HSE06+D3 predicts that Ge_B in Be2H4BNO3F2 (R3, No. 146) (1 in every 4 substituted) has a theoretical max. energy gap near EF of 3.210 eV, a theoretical gap between the highest occupied and lowest unoccupied levels of 2.626 eV, a total magnetic moment per cell of 1 μB and a maximum atom-resolved spin moment of 0.369 μB. Measurements on undoped Be2H4BNO3F2 (R32) find an optical gap of 8.12 eV (UV absorption edge).
HSE06 hybrid DFT gives P_Se (next to 1 Rh and 2 Sb) in a sheet of RhSbSe4 (1 in every 24 substituted) a theoretical gap between the highest occupied and lowest unoccupied levels of 0.724 eV, a total magnetic moment per cell of 1 μB and a maximum atom-resolved spin moment of 0.246 μB.
PET-OMat-S (machine-learned potential) gives VNbO4 (Pmma, No. 51) an incompressibility of 94 GPa.
r2SCAN meta-GGA gives La3AuO6 (P2/m) a lattice constant a of 3.988 Å, a c-axis length of 6.976 Å and a D_calc of 7.599 g/cc.
r2SCAN meta-GGA predicts that a two-dimensional crystal of In2ZrI6 (R-3, No. 148) (1-layer slab) has a VBM depth below vacuum of 5.69 eV.
r2SCAN+rVV10 predicts that SrCo2Ga5 (Immm, No. 71) has a heat of formation of -0.30 eV/atom.
DFT (PBEsol) gives Ti8Ru5Ir (P1, No. 1) a volume of 14.4 Å^3/atom.
DFT (PBEsol) gives Si_P (next to 4 In) in ordered In0.5Ga0.5P (P-4m2, No. 115) (1 in every 12 substituted) a ΔE_sub of 1.53 eV.
vdW-DF gives a (100) film of K2MgGeSe4 (about 12 Å thick (on the ordered crystal's own axes), with Te for the outermost Se) a VBM depth below vacuum of 5.59 eV.
r2SCAN meta-GGA predicts that NaCu4Se3S (P3m1, No. 156) has a volume of 18.7 Å^3/atom.
r2SCAN meta-GGA predicts that the (100) facet of CaRu2CP (Cmcm, No. 63) (5.7 Å thin film) has a surface energy of 1.80 J m⁻².
SevenNet-l3i5+D3(BJ) (machine-learned potential) predicts that Ti4CoIr3As4 (P-43m, No. 215) has a heat of formation of -0.81 eV/atom.
DFT (PBEsol) gives the (11-20) facet of CaBi2O6 (P-31m, No. 162) (11.1 Å thin film) a surface energy of 1.06 J m⁻².
PBEsol+DMFT predicts that the (010) facet of La2NiAgZn (P21/m, No. 11) (9.0 Å thin film) has a theoretical VBM–CBM gap of 0.00 eV.
r2SCAN meta-GGA gives Sc substituting for Pt in Pt2CuAl (P4/mmm) (1 in 16) a DOS within ~0.4 eV of EF of 0.278 states/eV per atom.
SCAN+rVV10 predicts that the (001) surface of Pt8Ge (I4/mmm) (7.9 Å film) has an electron work function of 5.73 eV.
r2SCAN+D3(BJ) gives a sheet of Sb2STe2 (R-3m) (2 layers) a VBM depth below vacuum of 4.92 eV.
DFT-LDA predicts that the (100) surface of PtPd5 (C2/m) (4.5 Å film) (remark: doubtful: it includes the strain energy of another functional's geometry) has a surface energy of 2.09 J m⁻².
r2SCAN meta-GGA predicts that the (100) facet of Sc3Zn7Ga2 (C2/m, No. 12) (8.5 Å thin film) has a surface energy of 1.12 J m⁻².
HISS gives the (110) surface of Ta2W2VC5 (I4/mmm) (8.7 Å film) a DOS within ~0.2 eV of EF of 0.335 states/eV per atom.
r2SCAN meta-GGA predicts that Rb2LiCrI6 (P-3m1, No. 164) has a volume of 39.4 Å^3/atom.
EAM (force field) predicts that Fe4Pd5 (I4/mmm, No. 139) has an incompressibility of 180 GPa.
HSE06 hybrid DFT gives a (100) surface slab of CsVS3 (slab thickness of about 10 Å, indexed in the ordered cell, S atoms nearest the surface replaced with Se) a VBM depth below vacuum of 4.64 eV.
DFT (PBEsol) gives Sc5Ir4Pd (P4/mmm) a lowest ω_opt(Γ) (< 0 if imaginary) of 48.79 cm^-1.